First-principles data

When Al(110) (Fm-3m) on top of ZnCN2(110) (I-42d) is calculated with r2SCAN+rVV10 with HSE06 band edges (remark: this method failed a lab check: a barrier's change between two metals on one substrate), the n-type barrier height is 2.42 eV and the p-type barrier height is 2.50 eV.
We ran r2SCAN+rVV10 on a Sb2Se3(100) (Pnma)/CaSe(100) (Fm-3m) stack and found that its work of separation W_sep is 0.264 J m-2, its shortest nearest-neighbor distance across the interface is 3.11 Å and its interface dipole potential is 0.0947 eV.
When Fe(100) (Im-3m) on top of Sr2TiO4(001) (I4/mmm) is calculated with r2SCAN+rVV10 with HSE06 band edges (remark: this method failed a lab check: a barrier's change between two metals on one substrate), the n-type barrier height is 0.141 eV and the p-type barrier height is 3.39 eV.
We ran r2SCAN+rVV10 on Fm-3m BaTe(100) on P63/mmc MoTe2(0001) and found that its work of separation W_sep is 0.326 J m-2, its shortest nearest-neighbor distance across the interface is 3.74 Å and its interface dipole potential is -0.320 eV.
We ran r2SCAN+rVV10 on Fm-3m Pt(111) on C2/c Nb2O5(100) and found that its shortest nearest-neighbor distance across the interface is 2.09 Å and its interface dipole potential is 0.300 eV.
We ran r2SCAN+rVV10 with HSE06 band edges on F-43m BeTe(110) on Pm-3m KTaO3(110) and found that its valence-band offset (BeTe minus KTaO3) is 3.76 eV and its conduction-band offset (BeTe minus KTaO3) is 2.72 eV.
When In0.5Ga0.5P/In0.125Al0.375Ga0.5P on GaAs(001) is calculated with HSE06 + SOC, the conduction-band offset (In0.125Al0.375Ga0.5P minus In0.5Ga0.5P) is -0.107 eV, the valence-band offset (In0.5Ga0.5P minus In0.125Al0.375Ga0.5P) is 0.0586 eV, the theoretical bandgap of In0.5Ga0.5P is 1.94 eV and the theoretical bandgap of In0.125Al0.375Ga0.5P is 1.89 eV.
When monolayer SrFI stacked on monolayer CdPSe3 is calculated with r2SCAN+rVV10 with HSE06 band edges (remark: this method failed a lab check: barrier for holes), the valence-band offset (CdPSe3 minus SrFI) is 0.978 eV.
We ran a dielectric-dependent hybrid + SOC on β-AlGaO3/β-Ga2O3 on β-Ga2O3(−201) (remark: this method failed a lab check: barrier for holes) and found that its valence-band offset (β-AlGaO3 minus β-Ga2O3) is -0.154 eV.
We ran r2SCAN+rVV10 on a Pt(100) (Fm-3m)/HgPo(100) (Fm-3m) stack and found that its work of separation W_sep is 2.78 J m-2, its shortest nearest-neighbor distance across the interface is 2.67 Å and its contact potential difference (CPD) is 1.07 eV.
When the Ir(001)/Y2O3(110) interface is calculated with r2SCAN+rVV10 with HSE06 band edges, the n-type barrier height is 2.57 eV.
We ran r2SCAN+rVV10 on a LaOCl(001) (P4/nmm)/CaIn2P2(0001) (P63/mmc) stack and found that its work of separation W_sep is 0.510 J m-2, its shortest nearest-neighbor distance across the interface is 2.67 Å and its interface dipole potential is -0.305 eV.
We ran r2SCAN+rVV10 with HSE06 band edges on the RbO(001) (Immm)/LaYO3(001) (Pnma) interface, coincidence cell 2 and found that its valence-band offset (RbO minus LaYO3) is 3.21 eV and its conduction-band offset (RbO minus LaYO3) is 0.352 eV.
We ran dielectric-dependent PBE0 on a-AlO0.33N0.78 deposited on GaN (remark: a learned potential made the glass) and found that its theoretical band-gap energy of the gate insulator is 4.36 eV.
We ran r2SCAN+rVV10 with HSE06 band edges on Cmcm ZrSi2(010) on F-43m ZnSe(100), fit 2 (remark: this method failed a lab check: a barrier's change between two metals on one substrate) and found that its n-type barrier height is 0.780 eV and its p-type barrier height is 1.56 eV.
We ran DFT-r2SCAN on triclinic zinc molybdate and found that its average volume per atom is 14.4 Å³ per atom. As measured, it has a volume of 14.27 Å³/atom (diffraction).
We ran r2SCAN+rVV10 on I4/mmm In(001) on Cmc21 Ag2GeS3(110) (remark: this method failed a lab check: work of separation) and found that its work of separation W_sep is 0.800 J m-2.
We ran r2SCAN+rVV10 on Fm-3m CaS(100) on I4/mmm SrO2(001) and found that its work of separation W_sep is 0.414 J m-2, its shortest nearest-neighbor distance across the interface is 2.53 Å and its interface dipole potential is 0.327 eV.
We ran r2SCAN+rVV10 on a Sn(100) (I41/amd)/MgF2(110) (P42/mnm) stack (remark: this method failed a lab check: work of separation) and found that its work of separation W_sep is 0.351 J m-2.
When a BaMg2Bi2(0001) (P-3m1)/Ba2SnO4(001) (I4/mmm) stack is calculated with r2SCAN+rVV10, the work of separation W_sep is 0.991 J m-2, the shortest nearest-neighbor distance across the interface is 1.96 Å and the interface dipole potential is 2.54 eV.
When BaSnS3 (space group Pnma) is calculated with HSE06 with spin-orbit coupling where it matters, over all directions, the electron effective mass is 0.71 m₀.
We ran r2SCAN+rVV10 on a TaS2(0001) (P63/mmc)/Ca2Ge(100) (Pnma) stack (remark: this method failed a lab check: work of separation) and found that its work of separation W_sep is 1.68 J m-2.
When the CaO2(001) (I4/mmm)/Ag2ZnSiS4(010) (Pc) interface is calculated with r2SCAN+rVV10 with HSE06 band edges, the valence-band offset (CaO2 minus Ag2ZnSiS4) is 0.0822 eV and the conduction-band offset (CaO2 minus Ag2ZnSiS4) is 2.21 eV.
We ran r2SCAN+rVV10 with HSE06 band edges on the Cu2HgSiSe4(010) (Pmn21)/SrMg2As2(10-11) (P-3m1) interface and found that its valence-band offset (Cu2HgSiSe4 minus SrMg2As2) is -0.705 eV and its conduction-band offset (Cu2HgSiSe4 minus SrMg2As2) is -1.52 eV.
We ran DFT-r2SCAN on IrLa on amorphous SiO2 (remark: a learned potential made the glass) and found that its effective work function is 3.11 eV, its work function of the metal surface exposed by separating the interface is 2.44 eV and its unrelaxed W_ad is 1.97 J m-2.
When a Pt3Si(10-1) (C2/m)/La2Hf2O7(110) (Fd-3m) stack is calculated with r2SCAN+rVV10, the shortest nearest-neighbor distance across the interface is 1.66 Å and the interface dipole potential is 2.26 eV.
When a LuIr2(111) (Fd-3m)/CdSe(0001)B (P63mc) stack, coincidence cell 2 is calculated with r2SCAN+rVV10 (remark: this method failed a lab check: work of separation), the work of separation W_sep is 2.27 J m-2.
We ran DFT-r2SCAN on NiVTe2 (space group P-3m1) and found that its minimum coincidence cell area A_min on Ge(001) (misfit ≤ 2%) is 48 Å² and its in-plane strain for the best simple epitaxial match to the germanium (001) substrate is 8.3 %.
When monolayer PdSe2 on ZrSiS is calculated with r2SCAN+rVV10 with HSE06 band edges (remark: this method failed a lab check: a barrier's change between two contacts, against spectra), the n-type barrier height is 1.10 eV and the p-type barrier height is 1.15 eV.
We ran DFT-r2SCAN on cubic indium nitride and found that its modulus of rigidity is 55 GPa and its Young's modulus E is 145 GPa.
When Pa-3 RuTe2(110) on Fd-3m Si(110) is calculated with r2SCAN+rVV10, the work of separation W_sep is 1.96 J m-2, the shortest nearest-neighbor distance across the interface is 2.40 Å and the interface dipole potential is -0.381 eV.
We ran r2SCAN+rVV10 with HSE06 band edges on the KNO3(11-20) (R3m)/GeTe(100) (Fm-3m) interface and found that its valence-band offset (KNO3 minus GeTe) is -3.47 eV and its conduction-band offset (KNO3 minus GeTe) is 1.31 eV.